Li$_2$MoTe$_4$ (I$\bar{4}$2m) / rev-vdW-DF2 / volume 32.1 Å³/atom
Ti$_2$Nb$_2$MoNi (P4mm), under biaxial strain of +3% in the (110) plane, other dimensions fixed / r²SCAN / mean distance to the nearest neighbour 2.713 Å / shortest distance from Nb to its first shell of neighbours 2.707 Å / longest distance from Nb to its first shell of neighbours 3.483 Å
SnI$_4$ (I$\bar{4}$2m) / r2SCAN+D3(BJ) / calculated band gap 1.96 eV [measured: SnI4 (Pa-3): optical gap 2.6 eV (film, UV-vis absorption)]
Ag2TeI6 (R-3) / HSE12s / calculated smallest direct gap 2.347 eV
CdAl$_2$O$_4$ (P2$_1$/m), under biaxial strain of +2% in the (001) plane, other dimensions fixed / GGA-PBEsol / calculated smallest direct gap 2.479 eV
V$_4$Cr (R$\bar{3}$m) / LDA / density of states within about 0.2 eV of the Fermi level 1.415 states/eV per atom
hexagonal SrNiO3 (P63/mmc), at 6 GPa / rev-vdW-DF2 / hole mass (harmonic mean over directions) 3.257 m_e
Rh$_3$Ni (R$\bar{3}$m) / GGA-PBEsol / magnetic moment 0.17 μB/atom
Kr (P6$_3$/mmc), P = 2 GPa / HSE06+D3 / calculated band gap 8.85 eV [measured: Kr (solid, Fm-3m) at ambient pressure: band gap 11.62 eV (4.2 K, exciton absorption series limit)]
BaCa$_2$Hg$_4$ (Immm) / GGA-PBEsol / formation energy -0.56 eV/atom
Cs2RbAgF6 (Fm-3m) / r²SCAN / volume 20.7 Å³/atom
ScMoN$_2$ (R$\bar{3}$m) / PET-OMAD-S (machine-learned potential) / formation energy -1.32 eV/atom
SrCaMg$_4$Al$_4$N$_8$ (P1), ε$_{biax}$ = +1.5% in the (001) plane / HSE / volume 12.4 Å³/atom
BaTiAs$_2$O$_8$ (C2/m) / DD-PBE0 / onset of strong absorption (10 per μm) 6.076 eV / reflectance at 589 nm 7.967 % / refractive index at 589 nm 1.786 / extinction coefficient at 589 nm 0.000 / refractive index at 193 nm 2.541 / extinction coefficient at 193 nm 0.634
HfSn$_3$S$_7$Se (R3m) / r²SCAN / volume 24.0 Å³/atom
YHfSb (P4/nmm) / r²SCAN / bulk modulus 92 GPa
HfRhP (Pnma), ε$_{biax}$ = +1.5% in the (001) plane / r²SCAN / longest distance from Rh to its first shell of neighbours 3.068 Å / strain normal to the (001) plane -1.088 %
CsMg$_3$ZnNAs$_2$ (Pmm2) / PET-OMat-S (machine-learned potential) / lowest optical phonon at the zone centre (negative if imaginary) -111.9 cm⁻¹
Y$_2$Ni$_3$ZnGe$_4$ (P$\bar{4}$m2), P = 8 GPa / r²SCAN / volume 15.3 Å³/atom
Cu$_2$NI (P$\bar{6}$m2) / GGA-PBEsol / lattice constant a 3.819 Å / lattice constant c 16.87 Å / density 6.265 g/cm³ / mean distance to the nearest neighbour 2.071 Å
CeNi (Cmcm), uniaxial strain ε = -0.5% along [010] / r²SCAN / volume 20.0 Å³/atom
Mg2Sc3MnS8 (R-3m), at 2 GPa / rMS-RPBEl / magnetic moment 0.29 μB/atom
Ca$_2$LaAg$_2$Ga$_7$ (R$\bar{3}$m) / r²SCAN / density 6.391 g/cm³ / mean distance to the nearest neighbour 2.831 Å / lattice constant a 5.596 Å / lattice constant c 26.53 Å / mean distance from the Ga site to its first shell of neighbours 2.777 Å
Sn$_4$S$_2$OSe$_3$Te$_2$ (Pm), ε$_{biax}$ = +2.4% in the (001) plane / r2SCAN+rVV10 / strain normal to the (001) plane -2.222 %